Computed values

RhGa2O6 in Pnnm, No. 58; DFT (r2SCAN); density of states within about 0.4 eV of the Fermi energy: 0.532 states/eV per atom
Ta5VPt2 in P-4m2, No. 115, spin polarisation off; TM; density of states within about 0.4 eV of the Fermi energy: 1.034 states/eV per atom
Ba4HgPb2 in R-3m, No. 166, keeping the Sr4HgPb2 lattice; SevenNet-l3i5 (machine-learned potential); elastic stiffness c44: 7.96 GPa; isotropic Poisson ratio (VRH): 0.386; isotropic aggregate V_P: 2.663 km/s; isotropic aggregate V_S: 1.146 km/s; Debye temperature from elastic constants: 114.0 K
MnIrCoSn in F-43m, No. 216; PBEsol+DMFT; maximum PM-phase persistent d-shell moment: 3.721 Bohr magnetons; largest instantaneous d-electron local moment: 3.851 Bohr magnetons
Ni4AuIn in C2/m, No. 12, under 2.5 GPa pressure; DFT (r2SCAN); longest Au bond length in the first coordination shell: 2.731 angstrom; volumetric strain: -1.346 %
Ca2LaAuSe4 in Cmmm, No. 65; DFT (PBEsol) (remark: doubtful); harmonic mean of the directional hole effective masses: 0.416 m₀
Kr in Im-3m, No. 229; rVV10; energy with respect to the hexagonal close-packed structure: 7.34 meV/atom
Ca3RuFe2O9 in P4/mmm, No. 123; DFT (PBEsol); calculated E_gap: 0.00 eV
In3Se in Imm2, No. 44; DFT (PBEsol) (remark: doubtful: it relaxed to a cell whose proportions differ from the given one's by over 8%); ΔH_f: -0.17 eV atom⁻¹
Ag2Cu4Al in Imm2, No. 44; DFT (LDA); density of states within about 0.2 eV of the Fermi energy: 0.281 states/eV per atom
ordered HgBeSe0.5Te1.5 in P3m1, No. 156; DFT (r2SCAN); ΔH_f: -0.26 eV atom⁻¹
ordered HTa0.5Nb0.5O3 in R3, No. 146; DFT (r2SCAN); calculated smallest direct gap: 3.342 eV
LaIr3B in Pm-3m, No. 221; DFT (PBEsol) (remark: without LO-TO splitting); top zone-centre optical mode: 539 1/cm
MgCdS2 in P4/mmm, at 12 GPa; DFT (PBEsol); calculated E_gap: 0.00 eV
Co3PdTe8 in C2/m, No. 12; DFT (PBEsol); density of states within about 0.4 eV of the Fermi energy: 0.527 states/eV per atom
YCrNi6 in P4/mmm, No. 123; DFT (LDA); density of states within about 0.2 eV of the Fermi energy: 0.725 states/eV per atom; spin polarization around the Fermi energy: 82.84 %; VRH shear modulus G: 82.21 GPa; E_VRH: 215.7 GPa; elastic stiffness c11: 287.0 GPa; elastic stiffness c12: 137.7 GPa
TbPtC2 in Amm2, No. 38, -2% axial strain in the [100] direction; DFT (PBEsol); magnetization M: 1.44 μB per atom
rock-salt SnSe, initial structure: rock salt; r2SCAN+rVV10; VRH shear modulus G: 33.39 GPa; E_VRH: 83.93 GPa; ΔE (vs. Cmcm phase): 14.87 meV/atom; isotropic Poisson ratio (VRH): 0.257; isotropic aggregate V_P: 4.072 km/s; isotropic aggregate V_S: 2.330 km/s [measured: SnSe (Pnma): Poisson's ratio = 0.37 (ultrasonic pulse echo), transverse speed of sound = 1.25 km/s (ultrasonic pulse echo); SnSe (α, Pnma): shear modulus = 16 GPa, Young's modulus = 39 GPa, longitudinal speed of sound = 2717 m/s]
ordered Mg0.25Cd0.5Zn0.25Te in P3m1, No. 156; DFT (r2SCAN); mean atomic volume: 33.2 A^3/atom
NiGaF5 in Immm, No. 71, keeping the ZnGaF5 lattice; DFT (r2SCAN); ⟨d_NN⟩: 1.883 angstrom; ⟨d⟩ from the Ni site to its 2 NNs: 1.895 angstrom
Mg2Ir3Ga in R-3m, No. 166; hybrid DFT (HSE06); ΔH_f: -0.37 eV atom⁻¹
beta-cristobalite-type GeO2 in I-42d, No. 122; B3PW91; calculated smallest direct gap: 6.193 eV [measured: GeO2 (rutile, P42/mnm): band gap = 4.68 eV (10 K, optical absorption)]
LaLuNi4Ga2 in P-6m2, No. 187; HSE12s; B_0: 97 GPa
SbS in P-3m1, No. 164, (0001) plane strained biaxially by +0.5%; vdW-DF3-opt2; mean atomic volume: 25.4 A^3/atom